Calculated properties

Na2ZnGe2S6 in Cc | r2SCAN0 | computed VBM–CBM gap: 4.54 eV [experiment: band gap = 3.25 eV]
CdCl2-type NiCl2 | r2SCAN+D4 | a: 3.456 Å | c: 17.316 Å [experiment: a = 3.47 Å]
BiTeCl in P63mc | r2SCAN0 | a: 4.270 Å | c: 13.072 Å [experiment: a = 4.245, c = 12.399 Å (hexagonal layered low-pressure phase, single crystal, single-crystal XRD)]
TeCl4 in C2/c | r2SCAN0 | computed VBM–CBM gap: 4.91 eV
Ti2GaN in P63/mmc | r2SCAN, Reuss's bound at 300 K | incompressibility: 164 GPa [experiment: bulk modulus = 189 GPa (anvil cell compression)]
Si-I | HSEsol | V/N: 19.9 A^3/atom [experiment: volume = 20.02 Å³/atom (diffraction)]
gamma-Ge3N4 in Fd-3m | r²SCAN | ΔHf: -0.06 eV per atom [experiment: Ge3N4 (phase not stated): formation enthalpy = -0.0935 eV/atom (298 K)]
SrMn2As2 in P-3m1 | revPBE | V/N: 23.4 A^3/atom
MnGa4 in Im-3m | RPBE | V/N: 18.1 A^3/atom
spinel ZnCr2Se4 | LDA | a: 10.265 Å [experiment: a = 10.44 Å (spinel)]
L12 ScPt3 in Pm-3m | HSE06+D3 | a: 3.911 Å [experiment: a = 3.958 Å (ordered Cu3Au type)]
chalcopyrite-type ZnGeP2 | AM05 | V/N: 19.8 A^3/atom [experiment: volume = 20.05 Å³/atom (diffraction)]
Bi2MnTe4 in R-3m | SCAN | V/N: 32.1 A^3/atom [experiment: volume = 31.69 Å³/atom (diffraction)]
ferruccite (NaBF4) in Cmcm | GGA-PBEsol | V/N: 12.2 A^3/atom [experiment: volume = 12.11 Å³/atom (diffraction)]
Cs2W3O9(TeO3) in P63 | r2SCANh | elastic stiffness constant C33: 50.1 GPa | elastic stiffness constant C44: 19.4 GPa | elastic stiffness constant C66: 45.2 GPa
LiSrBO3 in P21/c, at the r2SCAN geometry | G0W0 from HSE06 | computed VBM–CBM gap: 7.99 eV [experiment: LiSrBO3 (P21/c): optical gap = 5.81 eV (powder, Gd-doped phosphor study, sol-gel, diffuse reflectance)]
Tl2BiP2S7 in C2/c | revPBE+D3 (remark: D3 may have made this false; it relaxed far from the starting structure) | a: 22.676 Å | lattice parameter b: 6.704 Å | c: 19.449 Å | β angle: 123.48 °
ZrSi2 in Cmcm | r²SCAN | a: 3.688 Å | lattice parameter b: 14.885 Å | c: 3.663 Å [experiment: a = 3.697, b = 14.74, c = 3.666 Å (powder, Debye-Scherrer X-ray diffraction, on the paper's own axes)]
Na2B8O13 in P21/c | vdW-DF-cx | V/N: 10.6 A^3/atom [experiment: volume = 10.70 Å³/atom (diffraction)]
SrMg3SiN4 in I41/a, at the r2SCAN geometry | HISS | computed lowest direct bandgap: 4.89 eV
CuSe3Br in Pmna | vdW-DF2 | isotropic shear modulus: 8.38 GPa | isotropic Young's modulus: 22.0 GPa | effective isotropic Poisson ratio: 0.314 | elastic stiffness constant C11: 61.7 GPa | elastic stiffness constant C12: 11.6 GPa | elastic stiffness constant C13: 17.9 GPa
Heusler Co2TiAl | LAK | ΔHf: -0.51 eV per atom [experiment: formation enthalpy = -220 kJ/mol (powder, 298 K, high-temperature direct synthesis calorimetry)]
CeB4 in P4/mbm | LDA | net magnetic moment μ: 0.00 μB per atom
cubic BaZrO3 in Pm-3m | r²SCAN | isotropic shear modulus: 101 GPa | isotropic Young's modulus: 250 GPa | effective isotropic Poisson ratio: 0.245 | elastic stiffness constant C11: 319 GPa | elastic stiffness constant C12: 85.6 GPa | elastic stiffness constant C13: 85.6 GPa [experiment: shear modulus = 103 GPa (cubic perovskite), Young's modulus = 243 GPa, Poisson's ratio = 0.31]